Simulation summary

GGA-PBEsol gives ordered GeSe0.5Te0.5 in Cm, #8 an energy of formation of -0.16 eV per atom.

HSE gives InGaAl5P7 in R3m, #160 (ε_biax = -1% in the (0001) plane) a calculated smallest direct gap of 2.443 eV, a hole mass (harmonic mean over directions) of 0.388 m_e, an energy relative to the unstrained cell of 2.569 meV/atom and a mean in-plane stress, positive in tension of -1.967 GPa.

HSE predicts that MnRh2Ni6 in C2/m, #12 has a calculated band gap of 0.00 eV.

HSE predicts that SrOs2O6 in P6_3/mcm, #193 has a calculated band gap of 0.26 eV.

r²SCAN predicts that Ba2SrRuSe6 in R-3 has a density of states within about 0.2 eV of the Fermi level of 0.539 states/eV per atom, a spin polarisation near the Fermi level of -11.80 % and a largest spin moment on one atom of 1.596 μB.

HSE predicts that CuTiF6 in I4/m has a largest spin moment on one atom of 0.875 μB.

GGA-PBEsol gives In2Zr2Se3S3 in Pm an energy of formation of -0.90 eV per atom.

vdW-DF-C09 gives VRu3 in Pm-3m, #221 a density of states within about 0.2 eV of the Fermi level of 1.160 states/eV per atom, a mean Fermi velocity of 4.478 10⁵ m/s, a shear modulus (Hill average) of 149.3 GPa, a Young's modulus (Hill average) of 385.9 GPa, an elastic constant C11 of 440.6 GPa and an elastic constant C12 of 243.6 GPa.

r2SCAN+D4 gives BaSe2S in P-42_1m, #113 a mean electron mass of 0.51 electron masses.

EAM (force field) predicts that Pt2NiAg3 in C2/m, #12 has a shear modulus (Hill average) of 56.05 GPa, a Young's modulus (Hill average) of 151.8 GPa, a Poisson's ratio (Hill average) of 0.354, a longitudinal speed of sound in a polycrystal of 4.157 km/s, a transverse speed of sound in a polycrystal of 1.977 km/s and an elastic Debye temperature of 269.0 K.

LAK gives rock-salt gallium(II) telluride in Fm-3m, #225 (uniaxial strain ∥ [110]: +1%) a volume of 26.9 Å³ per atom. Measurements on unstrained GaTe (C2/m) find a volume of 29.94 Å³/atom (diffraction).

GGA-PBEsol gives NbSi in P63/mmc a volume of 15.7 Å³ per atom.

HSE12s predicts that C2N2O6S2 in C2/c (at 6 GPa) (remark: doubtful) has a hole mass (harmonic mean over directions) of 4.806 m_e.

vdW-DF predicts that KYHfTiO6 in F-43m (at 2 GPa) has a calculated band gap of 2.31 eV.

PBEsol+D3(BJ) gives hydrogen bromide phase III in Cmc2_1, #36 a hole mass (harmonic mean over directions) of 1.237 m_e.

rVV10 predicts that C2H12Ga2N2 in P2_1/c, #14 has a lowest optical phonon at the zone centre (negative if imaginary) of 38.48 cm⁻¹.